Simulation summary

We ran r2SCAN+U on Ruddlesden–Popper Sr3V2O7 in I4/mmm and found that its volumetric mass density is 5.24 g/cc and its energy relative to the most stable decomposition products is 7 meV atom⁻¹.

We ran DFT (r2SCAN) on ZrCr₂ in No. 63 and found that its largest atom-resolved magnetic moment is 2.66 μB, its saturation magnetization is 0.02 T, its absolute value of the spin polarization at E_F is 1 % and its energy of the lowest non-ferromagnetic order relative to the ferromagnetic state is -91 meV per magnetic atom.

We ran DFT (r2SCAN) on Sr3Bi2O6 in I4/mmm and found that its V/N is 18 A^3/atom.

When CsCuO in No. 139 is calculated with DFT (r2SCAN), the computed electronic band gap is 1.3 eV.

We ran r2SCAN+rVV10 on CuIn₂AsS₂ in No. 119 and found that its computed electronic band gap is 0.0 eV.

We ran r2SCAN+rVV10 on CaSb₂F₈ in No. 1 and found that its V/N is 14 A^3/atom.

We ran hybrid DFT (HSE06) on PtSnS in P213 and found that its computed electronic band gap is 1.1 eV.

We ran DFT (r2SCAN) on Sc₅Hf₃N₈ in No. 166 and found that its shear modulus of elasticity is 182 GPa and its Young's modulus E is 435 GPa.

We ran DFT (r2SCAN) on Mn₂Fe₃(010) surface in No. 15 and found that its γ_surf is 2.0 J/m^2.

When KSi3As3 in Pbam is calculated with DFT (r2SCAN), the V/N is 26 A^3/atom.

When AgMgGaSe₃ in No. 20 is calculated with r2SCAN+rVV10, the bulk modulus B_0 is 56 GPa.

When Sr₂FeN₂ in No. 2 is calculated with DFT (r2SCAN) (remark: the magnetic order is undecided), the net magnetization is 0.1 μB/atom.

When K₂MgH₄(001) surface in No. 139 is calculated with DFT (r2SCAN), the ionisation energy is 3.8 eV.

We ran DFT (r2SCAN) on MnFeAl in No. 194 and found that its shear modulus of elasticity is 89 GPa and its Young's modulus E is 220 GPa.

When Lu₄Zr₃O₁₂(111) surface in No. 2 is calculated with DFT (r2SCAN), the ionisation energy is 6.3 eV.

When BiGaS₃ in No. 11 is calculated with G₀W₀@HSE06, the lowest direct HSE06+G0W0 bandgap is 2.94 eV and the excess of the smallest direct quasiparticle bandgap over the fundamental one in one-shot GW from HSE06 is 0.33 eV.

We ran r2SCAN+rVV10 on BaYAgSe3 in Cmcm and found that its net magnetization is 0.0 μB/atom.

When YPtAs in P63/mmc is calculated with DFT (r2SCAN), the computed electronic band gap is 0.0 eV.

We ran r2SCAN+rVV10 on LiCaI₃ in No. 11 and found that its net magnetization is 0.0 μB/atom.

When BaGe₇P₁₂ in No. 148 is calculated with DFT (r2SCAN), the V/N is 23 A^3/atom.

We ran r2SCAN+rVV10 on the (113) surface of Cu2Te3 in C2/m and found that its workfunction is 5.0 eV.

We ran r2SCAN+U on MgNiAs₂O₆ in No. 1 and found that its net magnetization is 0.0 μB/atom.

When CaBeSbH in No. 156 is calculated with DFT (r2SCAN), the bulk modulus B_0 is 56 GPa.

When Nb₇S₈ in No. 156 is calculated with DFT (r2SCAN) (remark: the magnetic order is undecided), the net magnetization is 0.0 μB/atom.

When ZrAs2 in Pnma is calculated with the RPA on formation and cohesion (on r2SCAN's orbitals), the cohesive energy in the random-phase approximation is 4.79 eV/atom.

We ran r2SCAN+rVV10 on Cu₂MgSiS₄ in No. 31 and found that its net magnetization is 0.0 μB/atom.

We ran DFT (r2SCAN) on YScO₂(O₂) in No. 8 and found that its computed electronic band gap is 4.1 eV.

When MgBe₂Se₃ in No. 43 is calculated with DFT (r2SCAN), the V/N is 20 A^3/atom.

We ran DFT (r2SCAN) on G-phase Hf₆Co₇Al₁₆ and found that its shear modulus of elasticity is 101 GPa and its Young's modulus E is 245 GPa.

When ZnMnFe₄O₈ in No. 216 is calculated with r2SCAN+U, by a search for non-collinear orders, the net magnetisation with non-collinear spins allowed is 15.00 μB per formula unit.

We ran DFT (r2SCAN) on ErCo₂B₂ in No. 139 (remark: 4f moments left out) and found that its net magnetization is 0.0 μB/atom.

When KSnSb in No. 186 is calculated with r2SCAN+rVV10, the V/N is 36 A^3/atom. Measurements on KSnSb (P63mc) find a volume of 35.89 Å³/atom (diffraction).